* rhombohedral Sb2Te3 (space group R-3m), +1.6% uniaxial strain along [1-100]: LDA strain energy 1.365 meV atom⁻¹, uniaxial stress (tension positive) 0.879 GPa
* delafossite YCuO2 (space group R-3m): HSE06 ΔEf -2.59 eV per atom
* ReK2RbO4 (space group I-4), -1.6% biaxial strain in the (001) plane: HSE06 (remark: without LO-TO splitting) highest optical phonon frequency at Γ 888 1/cm
* spinel Ni2GeO4, at 16 GPa: PET-OMat-S (machine-learned potential) mean atomic volume 9.5 Å^3/atom
* Co3Ni (space group P-6m2): MACE-MPA-0 (machine-learned potential) mean atomic volume 10.9 Å^3/atom
* Ba4PoTe3 (space group Pm-3m): HSE06 me* 0.36 mₑ
* CsH2I (space group Pmmn), +1.6% biaxial strain in the (001) plane: PBEsol strain energy 0.792 meV atom⁻¹, avg. in-plane stress (+ = tension) 0.256 GPa
* SrBrI (space group C2/m): rVV10 mean atomic volume 40.9 Å^3/atom
* CdZnSSe (space group Cm), at 0.5 GPa: Stillinger-Weber (force field) mean atomic volume 23.6 Å^3/atom
* RhKSe2 (space group R-3m): MACE-MPA-0 (machine-learned potential) (remark: without LO-TO splitting) highest optical phonon frequency at Γ 207 1/cm
* Zn2Si2P2SbAs (space group P1): PBEsol+D3(BJ) computed bandgap energy 0.79 eV
* AlTaZrC (space group P63mc): r2SCAN mean density of states in a window of roughly ±0.2 eV centred on EF 0.319 states/eV per atom
* NaK3Se2 (space group P-4m2): PBEsol me* 0.30 mₑ
* Ti2Pt2GeSi (space group R3m): PBE0 computed direct band gap 2.724 eV
* Zn2Mg2BeTe5 (space group R3m), +2.4% uniaxial strain along [1-100]: PBEsol c-axis lattice parameter 53.42 Å, density 4.727 g/cm3, mean nearest-neighbour distance 2.613 Å, shortest Te–neighbor distance in the first coordination shell 2.422 Å, longest Te–neighbour distance in the first coordination sphere 2.784 Å, average lateral strain -0.670 %
* CsK2AgO2 (space group I4/mmm): r2SCAN mean atomic volume 23.8 Å^3/atom
* CaNa2GeCl6 (space group R3), -0.75% biaxial strain in the (0001) plane: r2SCAN a-axis length 6.875 Å, c-axis lattice parameter 18.71 Å, density 2.416 g/cm3, mean nearest-neighbour distance 2.697 Å, shortest Cl–neighbor distance in the first coordination shell 2.669 Å, longest Cl–neighbour distance in the first coordination sphere 2.859 Å
* B4 MgSe, -3% biaxial strain in the (10-10) plane: PBEsol strain energy 8.859 meV atom⁻¹, avg. in-plane stress (+ = tension) -1.783 GPa
* YScAl2N4 (space group C2/m), +3% biaxial strain in the (001) plane: RS-DDH computed bandgap energy 1.68 eV
* GaNi2Mg (space group P4/mmm): vdW-DF2 bulk modulus B0 93 GPa
* Ga2Mn2Y (space group I4/mmm): r2SCAN (remark: not the ground state) computed bandgap energy 0.00 eV
* Ba2GeO4 (space group Ama2): r2SCAN+D3(BJ)-ATM mean atomic volume 17.8 Å^3/atom
* Au4Pt2Ba (space group I4/mmm): HSE06 elastic stiffness constant C33 198.1 GPa, elastic stiffness constant C44 29.05 GPa, polycrystalline Poisson's ratio ν (Hill average) 0.378, longitudinal acoustic velocity (polycrystalline average) 3.209 km/s, aggregate shear-wave velocity VS 1.423 km/s, θD from the mean sound velocity 176.6 K
* ZnLiKS2 (space group I-4m2): PBEsol ΔEf -1.15 eV per atom
* hexagonal Ga2S3 (space group P61), -1% biaxial strain in the (0001) plane: GW (G0W0 from PBEsol) computed bandgap energy 3.05 eV [experiment: unstrained Ga2S3 (α, monoclinic, Cc): optical gap = 3.44 eV]
* half-Heusler FeTaSb: MS1 ΔEf -0.28 eV per atom
* iridarsenite (IrAs2): PBEsol arithmetic mean of the Voigt and Reuss shear moduli 104.8 GPa, Young's modulus E in the Hill approximation 261.1 GPa, polycrystalline Poisson's ratio ν (Hill average) 0.245, longitudinal acoustic velocity (polycrystalline average) 5.353 km/s, aggregate shear-wave velocity VS 3.110 km/s
* NaRa2O6I (space group Fm-3m): LDA me* 0.42 mₑ
* CsO (space group Immm): rSCAN mh* (harmonic average over directions) 1.697 mₑ
* GaPO4 (space group I-4): BLYP mean atomic volume 15.5 Å^3/atom [experiment: GaPO4 (P3121): volume = 12.74 Å³/atom (293 K, diffraction)]
* SnGe3O6 (space group R3), at 0.5 GPa: r2SCAN+rVV10 min. optical phonon freq. at Γ (imag. as negative) 133.4 1/cm
* InNa5O4 (space group C2/m): vdW-DF-cx mean atomic volume 15.8 Å^3/atom